MnAl(110) slab (space group P4/mmm), t_film = 7.7 Å | DFT (LDA) (remark: doubtful: it includes the strain energy of another functional's geometry) | surface energy per unit area: 2.31 J m⁻²
B20 PtAl (space group P213), (001) surface, 4.9 Å film | DFT (PBE) | surface energy per unit area: 1.36 J m⁻²
YAl2N3 (space group Cmc21), (110) surface, 15.0 Å film | DFT (PBE) (remark: doubtful: it includes the strain energy of another functional's geometry) | surface energy per unit area: 1.57 J m⁻²
wurtzite BP(11-20) slab (space group P6_3mc), t_film = 14.4 Å | LAK (remark: doubtful: it includes the strain energy of another functional's geometry) | surface energy per unit area: 1.70 J m⁻²
PdNiSi4 (space group R-3m), (11-20) surface, 7.9 Å film | SevenNet-0 (machine-learned potential) | surface energy per unit area: 0.70 J m⁻²
orthorhombic ZnGeN2(100) slab (space group Pna2_1), t_film = 11.0 Å | optB88-vdW (remark: doubtful: it includes the strain energy of another functional's geometry) | surface energy per unit area: 1.80 J m⁻²
ordered Mg0.5Zn0.5O(10-10) slab (space group R-3m), t_film = 3.5 Å | DFT (PBE) | surface energy per unit area: 1.40 J m⁻²
LiGaS2 (space group Pna21), (110) surface, 10.1 Å film | PET-OMat-S (machine-learned potential) | surface energy per unit area: 0.58 J m⁻²
wurtzite CdTe (space group P63mc), (10-10) surface, 16.1 Å film | PW91 (remark: doubtful: it includes the strain energy of another functional's geometry) | surface energy per unit area: 0.26 J m⁻²
ordered Ta0.5Nb0.5(010) slab (space group Cmmm), t_film = 7.0 Å | DFT (PBEsol) | surface energy per unit area: 2.47 J m⁻²
LiAg2Cd (space group Fm-3m), (110) surface, 6.9 Å film | DFT (r2SCAN) (remark: doubtful: it includes the strain energy of another functional's geometry) | surface energy per unit area: 0.83 J m⁻²
MgO (space group F-43m), (110) surface, 6.5 Å film | rigid-ion Morse (force field) | surface energy per unit area: 1.28 J m⁻²; vs measured: MgO (phase not stated): surface energy = 1.2 J/m² (single crystal, effective cleavage initiation energy, approximate mean, precracked and tested at 77 K, double-cantilever beam cleavage)
NiSi (space group Pmmn), (001) surface, 14.0 Å film | PET-OMAD-S (machine-learned potential) | surface energy per unit area: 1.93 J m⁻²
Ta5Nb(100) slab (space group P2/m), t_film = 5.7 Å | DFT (PBE) (remark: doubtful: it includes the strain energy of another functional's geometry) | surface energy per unit area: 2.73 J m⁻²
Pt(111) slab, t_film = 11.5 Å | PW91 (remark: doubtful: it includes the strain energy of another functional's geometry) | surface energy per unit area: 1.47 J m⁻²; vs measured: Pt (Fm-3m): mean surface energy = 2.49 J/m² (by extrapolating the liquid's surface tension to 0 K)
Cu5Al(100) slab (space group C2/m), t_film = 6.3 Å | EAM (force field) | surface energy per unit area: 1.30 J m⁻²
RhNiAl2(110) slab (space group P4/mmm), t_film = 4.2 Å | DFT (LDA) (remark: doubtful: it includes the strain energy of another functional's geometry) | surface energy per unit area: 2.10 J m⁻²
InVC2(11-20) slab (space group R3m), t_film = 8.5 Å | DFT (LDA) (remark: doubtful: it includes the strain energy of another functional's geometry) | surface energy per unit area: 1.83 J m⁻²
RhSi(001) slab (space group P2_1/c), t_film = 5.1 Å | PET-MAD-S 1.6 (machine-learned potential) | surface energy per unit area: 1.56 J m⁻²
rutile TiO2 (space group P42/mnm), (100) surface, 9.2 Å film | PBE+U (remark: doubtful: it includes the strain energy of another functional's geometry) | surface energy per unit area: 1.01 J m⁻²; vs measured: TiO2 (rutile, P42/mnm): mean surface energy = 2.2 J/m² (surface enthalpy)
Ru2Cu3Al5(100) slab (space group C2/m), t_film = 12.1 Å | DFT (r2SCAN) | surface energy per unit area: 2.25 J m⁻²
GaAl3As3Bi(11-20) slab (space group R3m), t_film = 4.1 Å | PET-OMat-S (machine-learned potential) | surface energy per unit area: 0.41 J m⁻²
Hg3SeTe2(11-20) slab (space group P3m1), t_film = 9.0 Å | DFT (LDA) (remark: doubtful: it includes the strain energy of another functional's geometry) | surface energy per unit area: 0.35 J m⁻²
MoRu(11-20) slab (space group P-6m2), t_film = 4.1 Å | optB88-vdW (remark: doubtful: it includes the strain energy of another functional's geometry) | surface energy per unit area: 2.80 J m⁻²
In5P2As3 (space group R3m), (11-20) surface, 6.5 Å film | PBE+D3(BJ) (remark: doubtful: it includes the strain energy of another functional's geometry) | surface energy per unit area: 0.75 J m⁻²
ordered Ta0.5Nb0.5C(11-20) slab (space group R-3m), t_film = 7.9 Å | DFT (PBE) (remark: doubtful: it includes the strain energy of another functional's geometry) | surface energy per unit area: 3.30 J m⁻²
TaTiC2(110) slab (space group P4/mmm), t_film = 10.9 Å | PET-MAD-S 1.6 (machine-learned potential) | surface energy per unit area: 1.77 J m⁻²
zinc blende BeS(110) slab, t_film = 5.2 Å | DFT (r2SCAN) | surface energy per unit area: 0.74 J m⁻²
TlInBi2(100) slab (space group Pmma), t_film = 4.8 Å | DFT (PBEsol) | surface energy per unit area: 0.31 J m⁻²
ordered PbS0.75Se0.25(11-20) slab (space group R-3m), t_film = 6.3 Å | PET-MAD-S 1.6 (machine-learned potential) | surface energy per unit area: 0.62 J m⁻²
Pd2Ni5(100) slab (space group C2/m), t_film = 12.5 Å | MEAM (force field) | surface energy per unit area: 1.75 J m⁻²
PtSeTe(11-20) slab (space group P3m1), t_film = 5.9 Å | DFT (PBEsol) | surface energy per unit area: 0.86 J m⁻²